DFT results

compound; symmetry; case; theory; remark; result; observed
yttrium orthoaluminate; Pnma; -; DFT (LDA); -; ΔHf -3.74 eV/atom; formation enthalpy -1813.4 kJ/mol (perovskite, 298 K)
C1 Ca1 N2 Nb2(011̄2) surface; P3̄m1; -; DFT-PBE; -; surface energy 1.03 J/m²; -
threefold-coordinated oxygen vacancy adjacent to Sn in HfO₂ at Δμ(O) = −4 eV; -; -; VASP (PBEsol, Makov-Payne); -; "first-electron trap depth 1.80 eV; optical ionization energy of the first trapped electron 3.15 eV; binding energy 0.393 eV"; -
gallium(III) sulfide; I4̄m2; -; HSE06+D3; -; net magnetization 0.00 μ_B/atom; -
B2 Er1 Os3; P6/mmm; compare: mixture; LDA against the same mixture; -; formation energy with respect to competing phases (LDA) 15 meV/atom; -
Th3Sn; Pm-3m; (111) surface; DFT-PBE; -; work function Φ 3.53 eV; -
As2 Cs1 H2 O8 Sc1; P1̄; -; DFT-r2SCAN; -; ΔHf -1.92 eV/atom; -
Au1 La3 Mg3 Ni2(1 1 0) surface; Pnma; no spin; DFT-r2SCAN; -; surface energy 0.93 J/m²; -
NbC gate on 2.4-nm-thick HfO₂ and 0.4-nm-thick SiO₂ with 3 oxygen-plane and 4 contact-plane vacancies, a capping plane containing 1 Al and 2 Zr, and a second plane containing 2 N; -; -; DFT-PBE; -; work of separation W_sep 7.88 J/m²; -
alpha-LiAlO2; R-3m; -; DFT-r2SCAN; -; "theoretical density 3.43 g/cm3; formation energy ΔEcp relative to the most competing phases -86 meV/atom; atomization energy per atom 5.68 eV/atom"; density 3.4 g/cm³ (α, theoretical density)
Ba1 Ga2 Sc2; I4/mmm; -; DFT-PBE; -; volume per atom 27.2 Å3/atom; -
Li3BN2; P21/c; -; DFT-r2SCAN; -; ΔHf -0.96 eV/atom; Li3BN2 (P42/mnm): formation enthalpy -534.5 kJ/mol (high-temperature oxide melt drop solution calorimetry)
Al3 Gd1 Pd2(101̄0) surface; P6/mmm; -; RPBE; -; carbon adsorption energy calculated with the RPBE functional 2.07 eV; -
ThNF; R-3m; (0001) surface; DD-RSH-CAM, with the vacuum from r2SCAN; -; "DD-RSH-CAM ionization potential 5.10 eV; electron affinity χ calculated with DD-RSH-CAM 1.17 eV"; -
Bi1 I2 La2; P3̄m1; -; vdW-DF-cx; -; net magnetization 0.00 μ_B/atom; -
SnHI(CH₃)₂; -; -; VASP (PBE-MBD); -; "E_latt 70.2 kJ mol⁻¹; Vm 91.0 cm³/mol"; -
KTh2C2Te2; C2/m; (001) surface, another cut; r2SCAN+rVV10; -; surface energy 0.87 J/m²; -
Mg1 Ni1 Pr4(1 1 0) surface; F4̄3m; no spin; DFT-r2SCAN; -; surface energy 0.96 J/m²; -
Ca2 Ni2 Sm1(0 0 1) surface; C2/m; -; PET-MAD, on structures that it relaxed and DFT didn't; on (001), nearest to Ni; "N₂ dissociation barrier from the adsorbed state, with energies and relaxed structures from a machine-learned interatomic potential 0.24 eV; transition-state energy for N₂ dissociation (MLIP energies and geometries) -1.53 eV; E_ads(dissociated N₂, adjacent fragments, MLIP//MLIP) -2.87 eV"; -
Ac2 Br3 La1 O3; C2/m; -; DFT-r2SCAN; -; calculated minimum direct band gap 4.57 eV; -
LaMgSb; I4/mmm; -; DFT-r2SCAN; -; ΔHf -0.95 eV/atom; -
Ni1 S4 Ti2; C2/m; -; DFT-HSE06; -; calculated bandgap energy 0.29 eV; -
(Mg, P) pair in the Al₃Ga₃₂In₁N₃₆ host; -; -; VASP (PBE); -; "energy of the defect level above the VB edge 0.6370 eV; T_peak (DLTS) 304 K; energy of the luminescence band 2.49 eV; Cn,rad 1.20 10⁻¹³ cm³/s"; -
Ac1 Rh1 Si1; P2₁3; -; DFT-r2SCAN; -; volume per atom 23.1 Å3/atom; -